Simulation summary

| formula | symmetry | case | observed | functional | remark | result |
|---|---|---|---|---|---|---|
| SrMg2P2O8 | R3m | - | - | hybrid DFT (HSE06) | - | calculated minimum direct band gap 5.433 eV |
| AlB2-type chromium diboride | - | -1% equibiaxial strain in (0001) | unstrained CrB2 (P6/mmm): volume = 7.82 Å³/atom (diffraction) | DFT (PBEsol) | - | cell volume per atom 7.3 Å³/atom |
| Pd$_4$Cu$_3$Sn$_2$ | C2/m, no. 12 | under biaxial strain of +2% in the (100) plane, other dimensions fixed | - | hybrid DFT (HSE06) | - | density of states within about 0.2 eV of the Fermi energy 0.223 states/eV per atom; elastic strain energy 11.67 meV atom⁻¹; average of the two in-plane principal stresses (tension taken as positive) 5.807 GPa |
| Ni$_3$Fe | P6$_3$/mmc, no. 194 | - | Ni3Fe (Pm-3m): volume = 11.14 Å³/atom (diffraction) | EAM (force field) | - | cell volume per atom 11.2 Å³/atom |
| Zn$_3$Y$_2$O$_6$ | R3m, no. 160 | - | - | evGW0@r²SCAN | - | calculated minimum direct band gap 3.266 eV |
| Ti$_2$TaMoSe$_8$ | Cm, no. 8 | - | - | r²SCAN+rVV10 | - | density of states within about 0.4 eV of the Fermi energy 0.446 states/eV per atom; near-E$_F$ spin polarization 16.99 %; largest local spin magnetic moment μ$_{spin}$ 0.338 Bohr magnetons |
| Ti$_3$Sn | Pm$\bar{3}$m, no. 221 | - | - | HSE12s | doubtful | average v$_F$ 2.255 10⁵ m/s |
| Sr3TiFe2O9 | P4/mmm | +1.6% uniaxial strain along [110] | - | DFT (r2SCAN) | - | refractive index at 589 nm 2.762; refractive index at 193 nm 1.361 |
| TaNbCo$_5$Ni | P4/mmm, no. 123 | - | - | DFT (LDA) | - | cell volume per atom 11.3 Å³/atom |
| LaCuOS | P4/nmm | on the lattice of LaCuOSe | - | DFT (r2SCAN) | - | electron effective mass 0.48 m0 |
| Fe$_6$In$_2$N | Fm$\bar{3}$m, no. 225 | - | - | MACE-MPA-0 (machine-learned potential) | - | E$_f$ 0.07 eV per atom |
| ZrCuGe$_2$ | P4/nmm, no. 129 | - | - | DFT (LDA) | - | density of states within about 0.2 eV of the Fermi energy 0.413 states/eV per atom |
| Mn$_2$Pd$_3$Ag$_4$Au$_2$ | C2/m, no. 12 | ferromagnetic configuration | - | DFT (PBEsol) | - | cell volume per atom 15.6 Å³/atom |
| C$_5$H$_3$I$_2$N | Fmm2, no. 42 | external pressure of 1 GPa | - | DFT (LDA) | - | calculated band-gap energy 2.52 eV |
| In$_2$Hf$_2$O$_7$ | C2/m, no. 12 | - | - | hybrid DFT (HSE06) | - | cell volume per atom 15.1 Å³/atom |
| Hf$_2$CrPt | P4/mmm, no. 123 | - | - | DFT (PBEsol) | without LO-TO splitting | maximum zone-center phonon frequency (no LO-TO splitting) 226 cm^-1 |